| Crystal | Space group | System | observed | Theory | Remark | Result |
|---|---|---|---|---|---|---|
| hexagonal Zr3NiLiCuAl3 | P-62c | - | - | r²SCAN | - | electronic density of states near the Fermi level (within about 0.4 eV) 0.555 states/eV per atom |
| tetragonal La2Cr2CSi2 | I4/mmm | - | - | BLYP | doubtful: it includes the strain energy of another functional's geometry | E_f -0.32 eV/atom |
| NbCo2Al | Fm-3m | on the lattice of NbIr2Al | unstrained NbCo2Al (Fm-3m): ordered moment 0.67 μB (for Co) | GGA-PBEsol | - | electronic density of states near the Fermi level (within about 0.2 eV) 0.299 states/eV per atom; Fermi velocity averaged over the Fermi surface 3.448 10⁵ m/s; spin polarization near EF 93.59 %; largest on-site spin moment 1.088 μ_B |
| orthorhombic La2Sc2HfZrPt4 | C222 | +2.25% shear deformation between [100] and [001] | - | MGGAC | - | theoretical electronic band gap 0.00 eV |
| Fe4Pd3Ni | I4/mmm | +0.8% biaxial strain in the (001) plane | - | EAM (force field) | - | atomic volume 13.0 Å³/atom |
| monoclinic TiMo2S6 | Cm | (100) plane strained biaxially by -2% | - | LDA | - | electronic density of states near the Fermi level (within about 0.2 eV) 0.379 states/eV per atom |
| NaLiSc2S4 | P3m1 | at 16 GPa | - | r²SCAN | - | atomic volume 16.0 Å³/atom |
| CGeSi3 | C2/m | at 8 GPa | - | GFN1-xTB (tight binding) | - | atomic volume 16.6 Å³/atom |